Formula	Symmetry	System	Method	WF [eV]	measured
Zr2NiAl3(21-31)	R-3m, No. 166	-	r2SCAN	3.9	-
3C-SrIrO3(100)	-	-	r2SCAN	5.2	SrIrO3 (orthorhombic perovskite, Pnma): work function 5.3 eV (film, XPS secondary electron cut-off)
Zr2Al(321)	I4/mcm, No. 140	-	r2SCAN	3.7	-
antifluorite dirhodium phosphide(100)	-	-	r2SCAN	4.9	-
V6SiSb(111)	Pm-3, No. 200	-	r2SCAN	4.0	-
TaVC(201)	P2_1/m, No. 11	-	r2SCAN	4.5	-
Zr3Ti2Ge3(0001)	P6_3/mcm, No. 193	-	r2SCAN	3.3	-
Fe5Co2(21-37)	R-3m, No. 166	-	r2SCAN	4.2	-
ZrPdGa2	Cmcm	(010) surface	r2SCAN	4.6	-
UCo3Si2(001)	C2/m, No. 12	-	r2SCAN+rVV10	3.6	-
Mg2Ni3Si	R-3m	(02-21) surface, no spin	r2SCAN	4.3	-
PdAu6(11-23)	R-3m, No. 166	-	PBEsol	5.1	-